Ga3Al3Sb5P (P3m1) was studied in PET-OMat-S (machine-learned potential), where its formation energy equals -0.2 eV per atom. GeSi11C2 (R3m) was studied in DFT-PBEsol, where its formation energy equals 0.3 eV per atom. SnWS2Te2 (P3m1) was studied in MACE-MPA-0 (machine-learned potential) (remark: doubtful: it includes the strain energy of another functional's geometry), where its formation energy equals -0.2 eV per atom. Within PET-OMat-S (machine-learned potential), MoCoAl10 (R-3) is found to have a formation energy of -0.2 eV per atom. Mg6CuSb (Amm2) was studied in DFT (LDA) (remark: doubtful: it includes the strain energy of another functional's geometry), where its formation energy equals 0.0 eV per atom. Within DFT (LDA), CaMgCl4 (C2/m) (C2/m configuration, 50% heteroatomic pairs) (remark: doubtful: it includes the strain energy of another functional's geometry) is found to have a formation energy of -2.3 eV per atom. Within r2SCAN+D4, Bi4S3Te3 (C2/m) (remark: doubtful: it includes the strain energy of another functional's geometry) is found to have a formation energy of -0.3 eV per atom. 1T-FeCl2 (P-3m1) was studied in PW91 (remark: doubtful: it includes the strain energy of another functional's geometry), where its formation energy equals -0.9 eV per atom. As measured, FeCl2 (R-3m) has a formation enthalpy of -341.8 kJ/mol, or -1.181 eV/atom (298 K, review of thermochemical data). Within DFT (LDA), Ni3Ag3Sn2 (Pmm2) is found to have a formation energy of 0.0 eV per atom. Within DFT-r2SCAN, CsSnBrI2 perovskite (P4/mmm) is found to have a formation energy of -1.3 eV per atom. Within DFT-PBE, SnGe2O6 (C2) (P1 configuration, 33% heteroatomic pairs) is found to have a formation energy of -1.5 eV per atom. Within PBE+D3(BJ), Hf2S3Se (P3m1) is found to have a formation energy of -1.6 eV per atom. InPbSe2 (P4/mmm) was studied in MACE-MPA-0 (machine-learned potential), where its formation energy equals -0.5 eV per atom. Within PBE+U, GdAg6In6 (C2/m) is found to have a formation energy of -0.2 eV per atom. Within DFT-r2SCAN, Pb2ScVO6 (Amm2) is found to have a formation energy of -2.4 eV per atom. Within DFT-PBEsol, GaAlP2 (Cm) (Cm configuration, 56% heteroatomic pairs) is found to have a formation energy of -0.5 eV per atom. Within DFT-PBE, Ru3NiCuAl3 (Amm2) is found to have a formation energy of -0.4 eV per atom. Within optB88-vdW, Sc2YN3 (Immm) is found to have a formation energy of -2.1 eV per atom. Within SevenNet-l3i5 (machine-learned potential), CaMg4Nd (R3m) is found to have a formation energy of -0.1 eV per atom. WMoS2Se2 (R3m) was studied in r2SCAN+rVV10 (remark: doubtful: it includes the strain energy of another functional's geometry), where its formation energy equals -0.8 eV per atom. Pb2SSe (Amm2) was studied in DFT (LDA) (remark: doubtful: it includes the strain energy of another functional's geometry), where its formation energy equals -0.6 eV per atom. Sc4GeTe7 (P-3m1) was studied in DFT (LDA), where its formation energy equals -1.0 eV per atom. Within PET-OMat-S (machine-learned potential), Ti2P2As3Cl3 (Cm) (remark: doubtful: it includes the strain energy of another functional's geometry) is found to have a formation energy of -0.6 eV per atom. Within DFT-r2SCAN, GaLu3O6 (R3) is found to have a formation energy of -3.4 eV per atom.